Computed values

Within DFT-r2SCAN, tetragonal titanium rhodium antimonide Ti₁₀RhSb₅ [I422, #97] is found to have a shear modulus of 62.8 GPa and a Young's modulus of 163 GPa.

orthorhombic DyYbHf intermetallic [Pmmn, #59] was studied in DFT-r2SCAN, where its density equals 9.93 g/cm³ and its states at Fermi level equals 1.13 per eV per atom.

Within DFT-r2SCAN, triclinic lanthanum scandium silicide LaSc₃Si₃ [P-1, #2] is found to have a density of 4.01 g/cm³, an energy above competing phases of 33 meV/atom, a cohesive energy of 5.09 eV/atom and a states at Fermi level of 0.68 per eV per atom.

monoclinic yttrium titanium oxide Y₂Ti₂O₇ [C2/m, #12] was studied in DFT-PBEsol, where its energy of formation equals -3.4 eV/atom. As measured, Y2Ti2O7 (Fd-3m) has a formation enthalpy of -3870 kJ/mol, or -3.65 eV/atom (powder, 298.15 K, oxide melt solution calorimetry).